| Crystal | Space group | Method | Cell volume per atom [Å3/atom] | lab value |
|---|---|---|---|---|
| Ga6AlAsSb6 | Imm2 | PET-OMAD-S (machine-learned potential) | 27.7 | - |
| NaCa2AlS4 | I-42m | MACE-MPA-0 (machine-learned potential) | 26.1 | - |
| IrAl3 | Cmcm | r2SCAN meta-GGA | 14.9 | - |
| ZrTi2CuGa2 | I4/mmm | DFT (PBEsol) | 15.6 | - |
| BaLaPt2Bi2 | P-3m1 | optPBE-vdW | 29.8 | - |
| Ta3W2Mo | P2/m | r2SCAN meta-GGA | 16.8 | - |
| In3AlAs4 | P3m1 | HISS+SOC | 26.5 | - |
| LaAlSe2 | P21 | r2SCAN meta-GGA | 25.2 | - |
| Ga2SbN2As | P3m1 | DFT-LDA | 16.7 | - |
| InGaAlP3 | P63mc | PET-MAD-S 1.6 (machine-learned potential) | 22.1 | - |
| Be2Cd3STe4 | R3m | PET-OMAD-S (machine-learned potential) | 27.4 | - |
| YAlSi | P-6m2 | DFT-LDA | 19.0 | YAlSi (Cmcm): volume = 19.57 Å³/atom (diffraction) |
| NaLuO2 | P63/mmc | r2SCAN+D3(BJ)-ATM | 13.1 | - |
| CsCl-type CsAu | Pm-3m | DFT (PBEsol) | 36.2 | volume = 38.60 Å³/atom (293 K, diffraction) |
| CdHgZn5S7 | R3m | DFT (PBEsol) | 20.8 | - |
| Ti2Ni | I4/mmm | HISS | 14.3 | Ti2Ni (Fd-3m): volume = 15.11 Å³/atom (diffraction) |